Compound	Space group	Case	Functional	Remark	Result	experiment
SnZnO2	P21/m	at 5 GPa	r²SCAN+D3(BJ)	-	maximum distance from Sn to its first-shell neighbors 2.247 Å; volumetric strain -7.189 %	-
C12H12N2Te2	#2	pressure: 4 GPa	r²SCAN+D3(BJ)	-	directionally averaged hole effective mass (harmonic mean) 0.830 m_e	-
Au	-	+1.2% [110] uniaxial strain	DFT (LDA)	-	DOS within ~0.2 eV of EF 0.282 states/eV per atom; mean Fermi speed 13.46 10⁵ m/s	-
RbKC2	Pmm2	-	DFT (PBEsol)	-	total-energy difference E − E(ordered Pmmn) 32.03 meV/atom	-
HfTiZr4Si4	P4/m	+2% biaxial strain in the (001) plane	DFT (PBEsol)	-	DOS within ~0.2 eV of EF 0.860 states/eV per atom; strain energy per atom 9.904 meV/atom; half-trace of the in-plane stress tensor (compression negative) 4.318 GPa	-
lithium potassium fluoride (LiK2F6)	#189	-	DFT (r2SCAN)	doubtful: a missing or small moment may come from starting with too little spin, or none	DOS within ~0.2 eV of EF 1.806 states/eV per atom	-
YPt2B2C	I4/mmm	-1% uniaxial strain along [001]	rev-vdW-DF2	-	DOS within ~0.2 eV of EF 0.353 states/eV per atom	-
Hf8Pd4As3P	Cm	-	PBEsol+DMFT	-	largest long-lived d-shell local moment in the paramagnetic state 0.020 Bohr magnetons; max. instantaneous d moment 0.856 Bohr magnetons; mass enhancement m*/m 1.005	-
MoCr4Al	F-43m	-	PET-OMat-S (machine-learned potential)	-	polycrystalline shear modulus in the Voigt-Reuss-Hill approximation 91.48 GPa; VRH Young's modulus 241.5 GPa; C11 339.1 GPa; C12 166.3 GPa; C44 95.04 GPa; Poisson's ratio (Voigt–Reuss–Hill average) 0.320	-
Al5GaSbAs5	#25	-	DFT (LDA)	doubtful: it includes the strain energy of another functional's geometry	formation energy from the elements -0.4 eV atom⁻¹	-
intermetallic Fe7Ni3	#12	-1% [001] uniaxial strain	hybrid DFT (HSE06)	-	theoretical energy band gap 0.0 eV	-
magnesium zinc sulfide (MgZnS2)	#115	(001) biaxial strain, ε = +0.75%	DFT (PBEsol)	-	out-of-plane strain ε⊥ for the (001) orientation -0.968 %	-
Ge3S4Te2	P-3m1	-	rev-vdW-DF2	-	mean atomic volume 22 A^3/atom	-
Ni3Sb	I4/mmm	-	DFT (PBEsol)	-	bulk elastic modulus 194 GPa	-
strontium magnesium silver antimonide (Sr3Mg2Ag2Sb4)	#164	-	hybrid DFT (HSE06)	-	theoretical direct band gap 1.253 eV	-
intermetallic PdAu2InBi	#156	-	HISS	-	theoretical energy band gap 0.0 eV	-
intermetallic Ti3W2Rh	#139	ordering with I4/mmm symmetry, 56% of pairs unlike	PET-MAD-S 1.6 (machine-learned potential)	-	formation energy from the elements -0.3 eV atom⁻¹	-
tungsten aluminum carbide (W5Al2C3)	#166	(11-20) biaxial strain, ε = -3%	DFT (r2SCAN)	-	cell parameter along the c axis 46.96 Å; D_calc 13.52 g cm⁻³; avg. NN distance rNN 2.207 Å; shortest C–neighbor distance in the first coordination shell 2.064 Å; maximum distance from C to its first-shell neighbors 2.187 Å; out-of-plane strain ε⊥ for the (11-20) orientation 3.122 %	-
intermetallic CaPb3	#221	(001) biaxial strain, ε = -1%	PET-OMat-S (machine-learned potential)	-	strain energy per atom 0.406 meV/atom; half-trace of the in-plane stress tensor (compression negative) -0.211 GPa	-
cobalt platinum germanide (Co6PtGe4)	#156	+3% (0001) biaxial strain, out-of-plane dimension fixed	DFT (LDA)	-	DOS within ~0.4 eV of EF 1.222 states/eV per atom; electron spin polarization in an energy window around EF -34.99 %; maximum spin magnetic moment on a single atom 1.363 Bohr magnetons	-
CsScTe2O8	#164	same cell size and shape as ScCsSe2O8	GAM	doubtful	directionally averaged hole effective mass (harmonic mean) 2.977 m_e	-
C3Cl3BrN2S3	#11	-	r²SCAN+D3(BJ)	doubtful	directionally averaged hole effective mass (harmonic mean) 3.718 m_e	-
intermetallic TaPd7	#139	-	GFN1-xTB (tight binding)	-	C44 64.42 GPa; Poisson's ratio (Voigt–Reuss–Hill average) 0.353; polycrystalline longitudinal sound velocity 4.331 km s⁻¹; transverse wave speed cT in a polycrystalline solid 2.063 km s⁻¹; Debye temperature from elastic constants 279.1 K	-
intermetallic CrPd2	#69	-	MS1	-	magnetic moment per atom 0.0 μ_B/atom	-
Fe2O3	Ia-3	-	PBEsol+SOC	doubtful	DOS within ~0.4 eV of EF 0.987 states/eV per atom; maximum spin magnetic moment on a single atom 3.222 Bohr magnetons; largest orbital moment magnitude on any atom 0.069 Bohr magnetons	ordered moment = 4.02 μB (for Fe, 10 K, neutron powder diffraction)
Y6As2SbBi3	#12	pressure: 2 GPa	DFT (r2SCAN)	-	maximum distance from Sb to its first-shell neighbors 3.062 Å; volumetric strain -2.881 %	-
erbium molybdenum nitride (ErMoN2)	#166	-	PBEsol+SOC	not the ground state	DOS within ~0.2 eV of EF 1.362 states/eV per atom; maximum spin magnetic moment on a single atom 2.379 Bohr magnetons; largest orbital moment magnitude on any atom 2.928 Bohr magnetons	-
MnCd3S2Se2	#166	-	DFT (r2SCAN)	-	electron spin polarization in an energy window around EF 71.36 %; maximum spin magnetic moment on a single atom 4.375 Bohr magnetons	-
niobium tungsten oxide (Nb12WO33)	#5	-	hybrid DFT (HSE06)	-	lattice constant a 22.36 Å; b 3.810 Å; cell parameter along the c axis 17.78 Å; D_calc 4.799 g cm⁻³; avg. NN distance rNN 1.844 Å; conventional-cell β 123.4 °	a = 22.3, b = 3.828, c = 17.749 Å (single crystal, single-crystal X-ray diffraction, on the paper's own axes)
hexagonal Al4SiC4	-	+2% [0001] uniaxial strain	DFT (r2SCAN)	-	strain energy per atom 5.270 meV/atom; uniaxial stress σ (positive in tension) 7.477 GPa	-
intermetallic FeCo2Ni9	#123	pressure: 2 GPa	DFT (r2SCAN)	-	mean atomic volume 11 A^3/atom	-
intermetallic CrAu5	#12	-2% [001] uniaxial strain	DFT (PBEsol)	-	maximum distance from Au to its first-shell neighbors 2.914 Å; mean lateral strain ε_lat 0.770 %	-